Computed values

orthorhombic O3 Pd1 Sr2 (#71), (100)-plane biaxial strain: -0.75%; HSE06@PBE; calculated E_g (direct) 2.326 eV
orthorhombic N2 O1 Si2 (#36), +1% uniaxial strain parallel to [100]; GLLB-SC; calculated E_g (direct) 7.767 eV
orthorhombic ordered Ba0.5Sr0.5TiO3 (#38), +3% strain along [010], no Poisson relaxation; rev-vdW-DF2; calculated E_g (direct) 2.144 eV; vs expt.: Ba0.5Sr0.5TiO3 (alloy, Pm-3m): smallest direct gap 3.96 eV (film, optical transmittance)
chalcopyrite BeGeP2, +3% uniaxial strain parallel to [001]; HSE06@PBE; calculated E_g (direct) 2.026 eV
rhombohedral Al1 In5 N6 (#146); HSE06@PBE; calculated E_g (direct) 1.038 eV
orthorhombic Mg1 P2 Si1 (#33); DFT (PBEsol); calculated E_g (direct) 1.800 eV; vs expt.: Mg1 P2 Si1 (chalcopyrite, I-42d): band gap 2.34 eV (UV-vis-NIR transmittance)
hexagonal Li1 Nb1 O2 (#194), (0001)-plane biaxial strain: -0.5%; DFT (r2SCAN); calculated E_g (direct) 1.850 eV
monoclinic ordered W0.5Mo0.5S2 (#6), (001)-plane biaxial strain: -1%; HSE06@PBE; calculated E_g (direct) 2.035 eV; vs expt.: unstrained W0.5Mo0.5S2 (alloy, P63/mmc): smallest direct gap 1.86 eV (300 K, A exciton transition energy, exciton binding not added)